DFT results

| Formula | Symmetry | Case | Method | Remark | Result | observed |
|---|---|---|---|---|---|---|
| In2Al5As4Bi3 | R3m | - | SCAN+rVV10 | doubtful: it includes the strain energy of another functional's geometry | E_f -0.21 eV per atom | - |
| Li₃PS₄ | #121 | - | r2SCAN+D3(BJ) | - | calculated minimum direct band gap 3.295 eV | - |
| HgPb₂Se₆Sn₃ | #12 | -3% [010] uniaxial strain, lateral dimensions fixed | DFT-r2SCAN | - | strain energy per atom 4.977 meV per atom; uniaxial stress (+ tensile, − compressive) -1.947 GPa | - |
| Ir₇Rh₂ | #162 | - | MACE-MPA-0 (machine-learned potential) | without LO-TO splitting | ω_max(Γ) 202 cm-1 | - |
| Au₄Cs₃Rb | #221 | - | DFT-HSE06 | - | E_f -0.24 eV per atom | - |
| AlTi₂ | #194 | - | DFT-r2SCAN | - | E_f -0.35 eV per atom | - |
| GeSiSn₂ | #115 | ε_biax = -1% in the (001) plane | DFT-HSE06 | - | calculated minimum direct band gap 0.684 eV | - |
| CaPt₃SrZn | #160 | under 5 GPa | DFT-HSE06 | - | calculated E_gap 0.00 eV | - |
| AlBaCa₂ | #123 | - | DFT-r2SCAN | - | E_f -0.07 eV per atom | - |
| Al₄N₃P | #6 | ε_biax = +1.5% in the (001) plane | DFT (LDA) | - | calculated minimum direct band gap 0.671 eV | - |
| SSeW | #187 | periodic 2/2 multilayer | r2SCAN+D3(BJ) | - | calculated E_gap 0.83 eV | SSeW (P3m1): optical gap 1.89 eV (film, 1 layer, 4 K, reflectance contrast and photoluminescence) |
| antiperovskite Cr₃NPt | - | - | DFT-r2SCAN | - | density of states within about 0.4 eV of the Fermi energy 1.219 states/eV per atom | - |
| GePtS | #29 | - | DFT-PBEsol | without LO-TO splitting | ω_max(Γ) 361 cm-1 | - |
| HfZrPd3Ag | Imm2 | - | rev-vdW-DF2 | - | atomic volume 17.5 Å³ per atom | - |
| Pt5S3Se5Te2 | P3m1 | at 2 GPa | r2SCAN+D3(BJ) | - | lattice parameter along the a axis 3.727 Å; cell length c 25.00 Å; mass density 9.510 g/cm3; ⟨dNN⟩ 2.498 Å; minimum distance from S to its nearest neighbors 2.438 Å; d_max from S to its first coordination shell 2.440 Å | - |
| GaNSc₂Zr | #123 | - | DFT-PBEsol | - | B0 133 GPa | - |
| tetragonal CHN | #107 | under 1.5 GPa | PET-OMAD-S+D3(BJ) (machine-learned potential) | - | atomic volume 10.7 Å³ per atom | - |
| Ca4PbTe5 | I4/mmm | at 0.5 GPa | DFT-r2SCAN | - | atomic volume 32.7 Å³ per atom | - |
| GaScSiZn | #47 | - | DFT-PBEsol | - | lowest Γ-point phonon frequency excluding acoustic modes (imaginary reported as negative) 125.8 cm-1; electron-phonon coupling constant λ 0.509; electron mean free path (EMFP) at 300 K 7.882 nm | - |
| CoInSc₂ | #123 | ε_biax = -1% in the (100) plane | HISS | - | atomic volume 19.4 Å³ per atom | - |
| Al₄Rh₂Ru | #65 | - | DFT-r2SCAN | - | resistivity ρ at 300 K 16.3 micro-ohm cm | - |
| CaGe₂MgP₄ | #82 | - | DFT-r2SCAN | - | hole effective mass (harmonic mean over directions) 0.399 m0 | - |
| C₂N₂VZr₃ | #187 | - | DFT-r2SCAN | - | density of states within about 0.2 eV of the Fermi energy 0.374 states/eV per atom | - |
| La3YSc4S12 | Pm | - | MACE-MPA-0 (machine-learned potential) | - | lowest Γ-point phonon frequency excluding acoustic modes (imaginary reported as negative) 40.42 cm-1 | - |
| Al₂GaP₃ | #146 | - | GFN1-xTB (tight binding) | - | lowest Γ-point phonon frequency excluding acoustic modes (imaginary reported as negative) 85.02 cm-1 | - |
| HfO₄Si | #141 | shear strain of +4.5% between the [110] and [001] directions | PET-MAD-S 1.6 (machine-learned potential) | - | strain energy per atom 7.845 meV per atom; τ 5.184 GPa | - |
| BaPt₂Zn₄ | #139 | - | MACE-MPA-0 (machine-learned potential) | without LO-TO splitting | ω_max(Γ) 192 cm-1 | - |
| HfRu₂Ti | #225 | ε_biax = -1.2% in the (001) plane | DFT-PBEsol | without LO-TO splitting | ω_max(Γ) 248 cm-1 | - |
| CSi | #44 | under 2 GPa | PET-MAD-S 1.6 (machine-learned potential) | - | atomic volume 11.1 Å³ per atom | CSi (R3m) at ambient pressure: volume 10.33 Å³/atom (diffraction) |
| InGeO3 | P-31m | - | WC | - | atomic volume 14.9 Å³ per atom | - |
| Ruddlesden–Popper O₇Sr₃Ti₂ | - | shear strain of +1.5% between the [100] and [001] directions | DFT-r2SCAN | without LO-TO splitting | ω_max(Γ) 689 cm-1 | - |
| Cl₆Cu₂Ti | #146 | - | r2SCAN+D3(BJ) | doubtful | conduction-band effective mass 3.80 m0 | - |